{"compound": "monoclinic GaAlTe3", "space_group": "Cc", "method": "HSE06", "ΔEf [eV/atom]": -0.49}
{"compound": "orthorhombic LaRuGa2", "space_group": "Pnma", "method": "r²SCAN+rVV10", "ΔEf [eV/atom]": -0.64}
{"compound": "trigonal Mg7In2", "space_group": "P-31m", "method": "r2SCAN", "ΔEf [eV/atom]": -0.05}
{"compound": "monoclinic KLaW2O8", "space_group": "C2/m", "method": "r²SCAN+rVV10", "ΔEf [eV/atom]": -2.81}
{"compound": "rhombohedral ordered Hf0.5Ti0.5N", "space_group": "R-3m", "method": "r2SCAN", "ΔEf [eV/atom]": -1.89}
{"compound": "hexagonal Al7C3N3", "space_group": "P63mc", "method": "r2SCAN", "ΔEf [eV/atom]": -0.80}
{"compound": "orthorhombic V6Si5", "space_group": "Ibam", "method": "PBEsol", "ΔEf [eV/atom]": -0.61, "measured": "formation enthalpy = -0.525 eV per atom (give or take 0.021)"}
{"compound": "monoclinic Ni3P2", "space_group": "C2/m", "method": "r2SCAN", "ΔEf [eV/atom]": -0.44}
{"compound": "trigonal CoAs2O6", "space_group": "P-31m", "method": "r²SCANh", "ΔEf [eV/atom]": -1.39}
{"compound": "orthorhombic Ta7Mo5", "space_group": "Cmmm", "method": "r2SCAN", "ΔEf [eV/atom]": -0.12}
{"compound": "monoclinic LiPb11Sn4Te16", "space_group": "Cm", "system": "spin-paired calculation", "method": "HSEsol", "ΔEf [eV/atom]": -0.41}
{"compound": "triclinic WIn3Al8Sb12", "space_group": "P1", "method": "r²SCAN+rVV10", "ΔEf [eV/atom]": -0.05}